Computed values

Q: What does HSE06 give for La2TaNbS8 (C2)?
A: The volume is 23.4 Å³ per atom.

Q: What does r²SCAN give for YCd2AsO6 (R3, #146)?
A: The volume is 12.1 Å³ per atom.

Q: What does HSE06 give for Sc4N3 (Pm-3m, #221)?
A: The volume is 12.9 Å³ per atom.

Task: estimate the r²SCAN result for ZnWNbTa (I4/mmm, #139).
Answer: volume 16.4 Å³ per atom

Task: estimate the MACE-MPA-0+D3(BJ) (machine-learned potential) result for Cd3ZnS3Te (Pm) (-0.5% biaxial strain in the (010) plane).
Answer: volume 25.8 Å³ per atom

Q: What does PET-OMat-S (machine-learned potential) give for zinc blende MgTe?
A: The volume is 34.5 Å³ per atom.
In the lab, MgTe (P63mc) shows a volume of 33.00 Å³/atom (diffraction).

Q: What does PBEsol give for AlGa2NP2 (I-4m2, #119)?
A: The volume is 16.9 Å³ per atom.

Q: What does SevenNet-0 (machine-learned potential) give for Sn2GaMgBa (I-4m2, #119)?
A: The volume is 29.3 Å³ per atom.

Task: estimate the HISS result for Pd5Mg (Cmmm, #65).
Answer: volume 15.1 Å³ per atom

Task: estimate the PBEsol result for CsAcF4 (P4/mmm) (+3% uniaxial strain along [001]).
Answer: volume 20.9 Å³ per atom

Task: estimate the PBEsol result for Rh6AlHf2Sc3 (Immm, #71) (-2.4% biaxial strain in the (010) plane).
Answer: volume 15.9 Å³ per atom

Task: estimate the r²SCAN result for Rb3TeF (Pm-3m, #221).
Answer: volume 33.7 Å³ per atom

Task: estimate the r²SCAN result for Y3MgC (Pm-3m, #221).
Answer: volume 24.9 Å³ per atom

Task: estimate the r²SCAN result for Nb2TaHfC4 (Cmmm, #65).
Answer: volume 11.5 Å³ per atom

Task: estimate the PBEsol result for InSe (Pnnm) (remark: doubtful: it relaxed to a cell whose proportions differ from the given one's by over 8%).
Answer: volume 25.5 Å³ per atom

Task: estimate the LDA result for Au2Nb (I4/mmm, #139).
Answer: volume 16.7 Å³ per atom
Experiment gives Au2Nb (P6/mmm) a volume of 16.89 Å³/atom (diffraction).